Computed values

Q: What does MS2 give for AlNb2C MAX phase?
A: The isotropic shear modulus is 123 GPa, the aggregate Young's modulus is 302 GPa, the aggregate Poisson's ratio is 0.229, the elastic constant C11 is 330 GPa, the elastic constant C12 is 98.5 GPa and the elastic constant C13 is 125 GPa.
In experiments on AlNb2C (P63/mmc), the shear modulus is 117 GPa (polycrystal, ultrasonic speeds of sound), the Young's modulus is 286 GPa and the Poisson's ratio is 0.21.

Task: estimate the HSE06+D3 result for B2 AgMg.
Answer: isotropic shear modulus 37.1 GPa, aggregate Young's modulus 96.3 GPa, aggregate Poisson's ratio 0.296, elastic constant C11 100 GPa, elastic constant C12 67.8 GPa and elastic constant C13 67.8 GPa
When it is measured, the C11 is 84 GPa (B2, single crystal, 298 K) and the C12 is 56.4 GPa (at 300 K, by ultrasonic pulse-echo, on a single crystal).

Q: What does BLYP give for Ca5(PO4)3F [P63/m]?
A: The isotropic shear modulus is 35.2 GPa, the aggregate Young's modulus is 91.4 GPa, the aggregate Poisson's ratio is 0.296, the elastic constant C11 is 116 GPa, the elastic constant C12 is 30.4 GPa and the elastic constant C13 is 62.1 GPa.
As measured, it has a shear modulus of 46.4 GPa (fluorapatite, mineral, ultrasonic), a Young's modulus of 120 GPa (single crystal), a Poisson's ratio of 0.27 (fluorapatite, isotropic polycrystalline average), a C11 of 139 GPa (apatite), a C12 of 45 GPa (apatite) and a C13 of 57.5 GPa (fluorapatite, single crystal, 298 K).

Task: estimate the r2SCAN0 result for spodumene (AlLiSi2O6).
Answer: isotropic shear modulus 89.7 GPa, aggregate Young's modulus 225 GPa, aggregate Poisson's ratio 0.257, elastic constant C11 241 GPa, elastic constant C12 104 GPa and elastic constant C13 112 GPa
In the lab, it shows a shear modulus of 72 GPa (spodumene, single crystal, 298 K, isotropic average) and a Poisson's ratio of 0.26 (spodumene, isotropic Voigt-Reuss-Hill average from single-crystal elastic constants). In the lab, AlLiSi2O6 (keatite type, P41212) shows a Young's modulus of 118 GPa (ceramic).

Task: estimate the r2SCAN+rVV10 result for rutile FeF2 [P42/mnm].
Answer: isotropic shear modulus 34.5 GPa, aggregate Young's modulus 94.0 GPa, aggregate Poisson's ratio 0.364, elastic constant C11 128 GPa, elastic constant C12 105 GPa and elastic constant C13 98.8 GPa
Measurements on FeF2 (P42/mnm) find a C11 of 126.5 GPa (1.5 K), a C12 of 98.7 GPa (at 1.5 K) and a C13 of 93 GPa (at 1.5 K).

Task: estimate the AM05 result for hcp Cd.
Answer: isotropic shear modulus 26.0 GPa, aggregate Young's modulus 67.3 GPa, aggregate Poisson's ratio 0.292, elastic constant C11 129 GPa, elastic constant C12 46.8 GPa and elastic constant C13 35.9 GPa
Measurements on it find a shear modulus of 24.1 GPa, a Young's modulus of 62.6 GPa (hcp), a Poisson's ratio of 0.3 (polycrystal, 295 K), a C11 of 121 GPa (hcp, single crystal), a C12 of 40.4 GPa and a C13 of 39.9 GPa (single crystal, 300 K).

Task: estimate the PBE+D3 result for zinc-blende AlSb.
Answer: isotropic shear modulus 29.5 GPa, aggregate Young's modulus 75.0 GPa, aggregate Poisson's ratio 0.270, elastic constant C11 81.3 GPa, elastic constant C12 40.8 GPa and elastic constant C13 40.8 GPa
As measured, it has a shear modulus of 33 GPa (polycrystal, 298 K), a Young's modulus of 79.4 GPa (zincblende, isotropic polycrystal average), a Poisson's ratio of 0.268 (isotropic average of measured elastic constants), a C11 of 89.4 GPa (300 K) and a C12 of 44.2 GPa (ZnS type, single crystal, adiabatic).

Task: estimate the vdW-DF-cx result for ScSmO3 [Pnma].
Answer: isotropic shear modulus 87.0 GPa, aggregate Young's modulus 224 GPa, aggregate Poisson's ratio 0.287, elastic constant C11 305 GPa, elastic constant C12 119 GPa and elastic constant C13 133 GPa

Q: What does vdW-DF3-opt2 give for Cu2Y [Imma]?
A: The isotropic shear modulus is 23.1 GPa, the aggregate Young's modulus is 63.7 GPa, the aggregate Poisson's ratio is 0.382, the elastic constant C11 is 136 GPa, the elastic constant C12 is 63.5 GPa and the elastic constant C13 is 94.0 GPa.

Q: What does optB88-vdW give for matlockite-type SrClF [P4/nmm]?
A: The isotropic shear modulus is 27.3 GPa, the aggregate Young's modulus is 70.2 GPa, the aggregate Poisson's ratio is 0.287, the elastic constant C11 is 93.3 GPa, the elastic constant C12 is 30.2 GPa and the elastic constant C13 is 42.2 GPa.
In experiments on SrClF (P4/nmm), the C11 is 93.8 GPa (ultrasonic and Brillouin scattering) and the C12 is 29.6 GPa (ultrasonic and Brillouin scattering).

Q: What does r2SCAN+D3 give for brownmillerite Fe2Ca2O5?
A: The isotropic shear modulus is 59.1 GPa, the aggregate Young's modulus is 155 GPa, the aggregate Poisson's ratio is 0.316, the elastic constant C11 is 211 GPa, the elastic constant C12 is 97.1 GPa and the elastic constant C13 is 98.9 GPa.

Task: estimate the BLYP result for In2SrAs2 [P63/mmc].
Answer: isotropic shear modulus 25.7 GPa, aggregate Young's modulus 62.3 GPa, aggregate Poisson's ratio 0.212, elastic constant C11 71.6 GPa, elastic constant C12 17.5 GPa and elastic constant C13 18.5 GPa